[r²SCAN+U] FePO4·2H2O (P21/c): Néel transition temperature = 6.0 K, molecular-field ordering temperature = 17 K, paramagnetic Curie temperature θp = -44 K, magnon bandwidth = 3.1 meV, maximum magnon velocity = 1.1 km/s
[r2SCAN] Sr2YMn2GaO7 (Ima2): Néel transition temperature = 217 K, molecular-field ordering temperature = 392 K, paramagnetic Curie temperature θp = -494 K, magnon bandwidth = 40 meV, maximum magnon velocity = 15 km/s, slowest magnon speed = 8.5 km/s
[r²SCAN+rVV10] LaGdO2I2 (P4mm): Néel transition temperature = 2.7 K, molecular-field ordering temperature = 5.9 K, paramagnetic Curie temperature θp = -6.9 K
[r2SCAN] CsCrP2S7 (C2): Néel transition temperature = 7.3 K, molecular-field ordering temperature = 21 K, paramagnetic Curie temperature θp = -28 K, magnon bandwidth = 4.2 meV, maximum magnon velocity = 3.1 km/s
[r²SCAN+U+rVV10] Fe2InI8 (Cm): Néel transition temperature = 38 K, molecular-field ordering temperature = 54 K, paramagnetic Curie temperature θp = -54 K, magnon bandwidth = 7.0 meV, maximum magnon velocity = 4.6 km/s, slowest magnon speed = 2.2 km/s
[r2SCAN] NbCo (Pnma) (remark: With all its spins parallel, the crystal lies 40 meV per spin above this order in r2SCAN, which is far less than in the model. So its spins don't follow the model, and none of these values can be relied on): Néel transition temperature = 296 K, molecular-field ordering temperature = 376 K, paramagnetic Curie temperature θp = -510 K, magnon bandwidth = 281 meV, maximum magnon velocity = 120 km/s, slowest magnon speed = 93 km/s
[r2SCAN] Ca2CuO2Cl2 (I4/mmm): Néel transition temperature = 235 K, molecular-field ordering temperature = 458 K, paramagnetic Curie temperature θp = -269 K, magnon bandwidth = 517 meV, maximum magnon velocity = 170 km/s [lab value: Néel temperature 247 K (by neutron diffraction, on a single crystal), highest magnon energy 320 meV (at 15 K, by resonant inelastic x-ray scattering, on a single crystal)]
[r2SCAN] double perovskite Sr2CaOsO6: Néel transition temperature = 77 K, molecular-field ordering temperature = 106 K, paramagnetic Curie temperature θp = 62 K, magnon bandwidth = 49 meV, maximum magnon velocity = 10 km/s, slowest magnon speed = 4.1 km/s
[r²SCAN+U] BaFe2(SeO3)4 (P2/c): Néel transition temperature = 22 K, molecular-field ordering temperature = 38 K, paramagnetic Curie temperature θp = -65 K, magnon bandwidth = 5.0 meV, maximum magnon velocity = 2.9 km/s, slowest magnon speed = 1.5 km/s
[r²SCAN+U] CaCoP2O7 (P-1): Néel transition temperature = 4.4 K, molecular-field ordering temperature = 6.6 K, paramagnetic Curie temperature θp = -3.9 K, magnon bandwidth = 1.4 meV, maximum magnon velocity = 0.63 km/s, slowest magnon speed = 0.24 km/s
[r2SCAN] CaRuF5 (P21/c): Néel transition temperature = 3.3 K, molecular-field ordering temperature = 7.4 K, paramagnetic Curie temperature θp = -6.6 K, magnon bandwidth = 4.0 meV, maximum magnon velocity = 2.1 km/s, slowest magnon speed = 0.54 km/s
[r²SCAN+U] Cr(SO4)F (P-1): Néel transition temperature = 16 K, molecular-field ordering temperature = 22 K, paramagnetic Curie temperature θp = 5.1 K, magnon bandwidth = 5.4 meV, maximum magnon velocity = 1.3 km/s, slowest magnon speed = 0.68 km/s